Q: What does LDA give for Ge at the Si position in full-Heusler Co2FeSi (25% Ge) (remark: doubtful)?
A: The N(E) within ~0.4 eV of EF is 0.669 states/eV per atom and the spin polarization near the Fermi level is -41.34 %.

Q: What does r2SCAN give for P substituting for C (next to 1 Si) in HfSiC2 (P3m1) (1 in 16)?
A: The net spin magnetization integrated over the cell is 0.998 Bohr magnetons and the highest spin magnetic moment among all atomic sites is 0.141 Bohr magnetons.

Task: estimate the AM05 result for tetragonal In4GaPAs4 (I-4m2).
Answer: compression modulus 58 GPa

Q: What does r2SCAN give for a neutral C interstitial in tetragonal Hf4CN3 (I4/mmm) (32-atom cell)?
A: The largest host-atom relaxation distance is 1.404 angstrom.

Task: estimate the HSEsol result for orthorhombic Na2AgSb (Cmcm).
Answer: calculated largest Eg near the Fermi energy 1.084 eV and calculated gap between the highest occupied and lowest unoccupied levels 1.084 eV

Task: estimate the LDA result for a sheet of graphite (carbon) (P6_3/mmc) (5 layers).
Answer: work function φ 4.51 eV
As measured, C (graphene, P63/mmc) has a work function of 4.5 eV (monolayer, UPS).

Q: What does r2SCAN give for a (001)-oriented monoclinic Ge2Si surface (C2/c) (6.5 Å film, hydrogen-capped)?
A: The E_vac − E_CBM is 3.39 eV.

Task: estimate the PBE+D3(BJ) result for vanadium at the Nb position in hexagonal NbWS2Se2 (P-6m2) (1 in 4).
Answer: a-axis lattice constant 3.258 angstrom, cell parameter along the c axis 12.40 angstrom, average nearest-neighbor distance at the 6-coordinate dopant site 2.497 angstrom and relative change in volume per atom -1.074 %

Q: What does PBEsol give for Ba at the K position in rhombohedral potassium bromide (R-3m) (under -2.4% of biaxial strain in the (111) plane, 6.25% Ba) (remark: doubtful: the moment doesn't fit the electron count, so bands are partly filled on this k-mesh)?
A: The calculated largest Eg near the Fermi energy is 4.287 eV and the calculated gap between the highest occupied and lowest unoccupied levels is 0.000 eV.
In experiments on undoped KBr (rock salt, Fm-3m), the band gap is 7.4 eV (mostly low-temperature values).

Q: What does PBE give for the neutral As vacancy in hexagonal Sr2TlAsI2 (P-6m2) (under +0.75% of biaxial strain in the (0001) plane (on the ordered crystal's own axes), 24-atom cell, from the pure elements)?
A: The energy of formation is 2.08 eV.

Q: What does PBEsol give for the neutral Al vacancy (4-fold site) in monoclinic InGaAl2O6 (Cm) (30-atom cell, from the pure elements)?
A: The energy of formation is 12.21 eV.

Q: What does PET-OMAD-S (machine-learned potential) give for the (10-10) surface of HfN (P63/mmc) (10.9 Å film)?
A: The specific surface energy is 2.04 J m-2.

Task: estimate the MACE-MPA-0 (machine-learned potential) result for monoclinic SnPt3S3Se3Te2 (Pm) (remark: doubtful: it relaxed to a cell whose proportions differ from the given one's by over 8%).
Answer: compression modulus 28 GPa

Task: estimate the LDA result for a (100)-oriented orthorhombic TiIrO4 surface (Cmmm) (6.4 Å film).
Answer: N(E) within ~0.2 eV of EF 0.483 states/eV per atom

Q: What does PBEsol give for a (111)-oriented vacancy-ordered double perovskite cesium hexaiodotellurate surface (20.1 Å film)?
A: The specific surface energy is 0.06 J m-2.

Task: estimate the PBEsol result for a (100)-oriented rutile-type magnesium dihydride surface (11.2 Å film).
Answer: ionization potential 5.97 eV